Simulation summary

Calculations on hexagonal GdNdFe12P7 (P-6) with PBE+U yield an atomic volume of 12.3 Å³ per atom. Calculations on rhombohedral Zr3S (R-3c) with r2SCAN yield an atomic volume of 21.8 Å³ per atom. With PBEsol, we obtain for trigonal HfMoCN (P3m1) an atomic volume of 11.0 Å³ per atom. With WC, we obtain for tetragonal CsKWF6 (P4/nmm) an atomic volume of 18.8 Å³ per atom. Calculations on tetragonal Ti3Nb (I4/mmm) with PBE yield an atomic volume of 17.5 Å³ per atom. With LDA, we obtain for rhombohedral PbSc2TiO6 (R32) (at 3 GPa) an atomic volume of 11.8 Å³ per atom. Calculations on trigonal CuZnO2 (P3m1) with SevenNet-0 (machine-learned potential) yield an atomic volume of 12.0 Å³ per atom. Calculations on TaSbO5 (I4mm) (at 10 GPa) with PET-OMAD-S (machine-learned potential) yield an atomic volume of 16.9 Å³ per atom. Calculations on cubic AgIn2 (Fm-3m) with PBEsol yield an atomic volume of 23.6 Å³ per atom. Experimentally, AgIn2 (I4/mcm) has a volume of 22.17 Å³/atom (diffraction). Calculations on trigonal ordered MoSe1.5Te0.5 (P3m1) (P3m1 order with 6% unlike pairs) with PBE+D3(BJ) yield an atomic volume of 20.8 Å³ per atom. With rigid-ion Morse (force field), we obtain for Ruddlesden-Popper Sr2TiO4 (I4/mmm) (+2% biaxial strain in the (110) plane) an atomic volume of 14.3 Å³ per atom. Experiment gives unstrained Sr2TiO4 (I4/mmm) a volume of 13.58 Å³/atom (diffraction). With r2SCAN, we obtain for MnGeO3 (R3c) (at 10 GPa) (remark: not the ground state) an atomic volume of 9.5 Å³ per atom. In experiments on MnGeO3 (Pbca) at ambient pressure, the volume is 12.07 Å³/atom (diffraction).